Calculations on trigonal Pt8Ag (#162) with r²SCAN yield a volume per atom of 15.4 Å³ per atom.
Calculations on NiWO4 (P2/c) with r2SCANh yield a volume per atom of 10.6 Å³ per atom. Experimentally, it has a volume of 10.65 Å³/atom (diffraction).
With r²SCAN, we obtain for monoclinic YHf3N4 (#12) a volume per atom of 12.2 Å³ per atom.
With r²SCAN, we obtain for monoclinic Sc3In2Te6 (#12) a volume per atom of 31.5 Å³ per atom.
With r²SCAN, we obtain for α-Ti (#194) (NM calculation) a volume per atom of 17.3 Å³ per atom. Experimentally, Ti (P63/mmc) has a volume of 17.66 Å³/atom (diffraction).
Calculations on orthorhombic Sn7VO16 (#71) with r2SCANh yield a volume per atom of 11.7 Å³ per atom.
Calculations on monoclinic CuMnO2 (#12) with r2SCAN+U yield a volume per atom of 11.6 Å³ per atom. In the lab, it shows a volume of 11.38 Å³/atom (diffraction).
With r2SCAN+rVV10, we obtain for rhombohedral NiSe (#166) a volume per atom of 16.5 Å³ per atom. In the lab, NiSe (P63/mmc) shows a volume of 15.55 Å³/atom (diffraction).
With HSE06+D3, we obtain for rhombohedral CdIn4As4Se (#160) a volume per atom of 27.4 Å³ per atom.
With r²SCAN, we obtain for Mg2MnWO6 (P-1) a volume per atom of 11.2 Å³ per atom.
With r2SCAN+rVV10, we obtain for orthorhombic CaNb2O4 (#57) a volume per atom of 12.4 Å³ per atom. Measurements on CaNb2O4 (Pbcm) find a volume of 12.55 Å³/atom (diffraction).
With r²SCAN, we obtain for orthorhombic SrPbGeO4 (#19) a volume per atom of 15.7 Å³ per atom.
Calculations on monoclinic Cs(NO3)2 (#15) with r²SCAN yield a volume per atom of 16.9 Å³ per atom.
Calculations on monoclinic Cd2InBi5 (#8) with r2SCAN+rVV10 yield a volume per atom of 29.6 Å³ per atom.
Calculations on Tm2GaGe (P21/m) with r²SCAN yield a volume per atom of 22.0 Å³ per atom.
With HSE, we obtain for wurtzite InN a volume per atom of 15.4 Å³ per atom. When it is measured, the volume is 15.39 Å³/atom (diffraction).
With GGA-PBEsol, we obtain for tetragonal Ta4MoAs4 (#87) a volume per atom of 17.8 Å³ per atom.
With r2SCAN+rVV10, we obtain for Mg5In2Se8 (P-3m1) a volume per atom of 23.4 Å³ per atom.
Calculations on monoclinic AuTl2Sn3 (#8) with r²SCAN yield a volume per atom of 28.0 Å³ per atom.
With HSE, we obtain for Y3Sc2Ga3O12 (Ia-3d) a volume per atom of 12.1 Å³ per atom.
Calculations on rhombohedral CsPt2Te3 (#166) with r2SCAN+rVV10 yield a volume per atom of 32.5 Å³ per atom.
Calculations on Ca4In2N (I41/amd) with r²SCAN yield a volume per atom of 24.9 Å³ per atom.
With r²SCAN, we obtain for monoclinic Cu2ZnSnTe2Se2 (#5) a volume per atom of 25.8 Å³ per atom.
With r²SCAN, we obtain for PtPb2 (I4/mcm) a volume per atom of 23.8 Å³ per atom.
Calculations on triclinic SrSiO3 (#2) with r²SCAN yield a volume per atom of 14.2 Å³ per atom. Measurements on SrSiO3 (C2/c) find a volume of 14.92 Å³/atom (293 K, diffraction).
With r2SCAN+rVV10, we obtain for orthorhombic NaCuTiS3 (#62) a volume per atom of 18.0 Å³ per atom.
Calculations on orthorhombic Cu2GeS3 (#44) with r²SCAN yield a volume per atom of 18.4 Å³ per atom.
Calculations on YScIr3Al (R3m) with r²SCAN yield a volume per atom of 17.1 Å³ per atom.
Calculations on YTa3N6 (Ia-3) with GGA-PBEsol yield a volume per atom of 12.2 Å³ per atom.
Calculations on Zr2Fe7 (C2/m) with r²SCAN yield a volume per atom of 14.0 Å³ per atom.
Calculations on orthorhombic Y4CoTe (#62) with r2SCAN+rVV10 yield a volume per atom of 25.9 Å³ per atom.
Calculations on cubic Zr3Al2N (#213) with r²SCAN yield a volume per atom of 16.8 Å³ per atom.